Simulation summary

## Rb<sub>3</sub>AcTa<sub>2</sub>O<sub>8</sub> in P-3m1, trigonal
r2SCAN results
calculated E<sub>gap</sub>: 4.65 eV

## Ca<sub>2</sub>SmTaO<sub>6</sub> in Pc, monoclinic
HSE06 results
remark: 4f levels left out
calculated lowest direct bandgap: 6.13 eV
calculated fundamental gap including spin–orbit effects: 5.97 eV
calculated E<sub>g</sub>^dir (with SOC): 6.02 eV

## C<sub>2</sub>Br<sub>2</sub>F<sub>4</sub> in P2<sub>1</sub>/c, monoclinic
r2SCAN+rVV10 results
ΔH<sub>f</sub>: -1.13 eV/atom

## Mn<sub>3</sub>Co in P-1, triclinic
r2SCAN results
Drude plasma frequency: 1.91 eV
RMS Fermi velocity: 1.86 ×10⁵ m/s
ρ<sub>0λ</sub> product: 26.8 ×10⁻¹⁶ Ω m²
minimum plasma energy ħω_p: 1.32 eV
largest principal value of ω<sub>p</sub>: 2.68 eV
ρλ along the most favorable axis: 14.3 ×10⁻¹⁶ Ω m²

## CaFeAl<sub>11</sub> in C2/m, monoclinic
r2SCAN results
D(E<sub>F</sub>): 0.41 per eV per atom

## K<sub>5</sub>SbO<sub>4</sub>Br<sub>2</sub> in Amm2, orthorhombic
r2SCAN results
non-SOC r2SCAN band gap: 2.88 eV

## K-dawsonite (KAl(CO<sub>3</sub>)(OH)<sub>2</sub>)
r2SCAN results
energy separation ΔE to the next valence band: 0.08 eV

## Sr<sub>3</sub>Fe<sub>2</sub>O<sub>5</sub> in Cmmm, orthorhombic
r2SCAN+U results
largest sphere-integrated spin magnetisation: 3.37 μ_B
observed: Sr3Fe2O5 (Immm): ordered moment 2.76 μB (for Fe, at 1.4 K, by neutron diffraction, on a powder)

## Mg<sub>6</sub>PtGa<sub>2</sub> in P-62m, hexagonal
r2SCAN results
bare conduction-electron plasma energy E<sub>p</sub>: 5.23 eV
lowest principal unscreened plasma frequency: 5.12 eV
lowest plasmon frequency: 12.03 eV
quasi-static Q<sub>LSPR</sub> (−ε<sub>1</sub>/ε<sub>2</sub>) at 633 nm: 0.84
solar absorptivity of the opaque material: 25 %
visible light transmittance of a 10 nm film: 17 %

## Ti<sub>2</sub>Mn<sub>2</sub>CoRhGe<sub>2</sub> in P-4m2, tetragonal
r2SCAN results
Co–Ge nearest-neighbor distance: 2.51 angstrom
Mn–Ge nearest-neighbor distance: 2.51 angstrom
Ti–Mn nearest-neighbor distance: 2.52 angstrom
Ti–Rh nearest-neighbor distance: 2.55 angstrom

## NbPd<sub>15</sub>Sn<sub>4</sub> in P4/mmm, tetragonal
r2SCAN results
Nb 4d projected DOS at the Fermi level (states/eV per Nb atom): 0.37
Pd 4d projected DOS at the Fermi level (states/eV per Pd atom): 0.10
Sn 5s projected DOS at the Fermi level (states/eV per Sn atom): 0.006
Sn 5p projected DOS at the Fermi level (states/eV per Sn atom): 0.23

## ScIn<sub>5</sub> in Cmmm, orthorhombic
r2SCAN results
interband part of Im ε(ω) at a photon energy of 0.5 eV: 129
interband part of Im ε(ω) at a photon energy of 0.75 eV: 102
interband part of Im ε(ω) at a photon energy of 1 eV: 72
interband part of Im ε(ω) at a photon energy of 1.25 eV: 52
interband part of Im ε(ω) at a photon energy of 1.5 eV: 40
interband part of Im ε(ω) at a photon energy of 2 eV: 27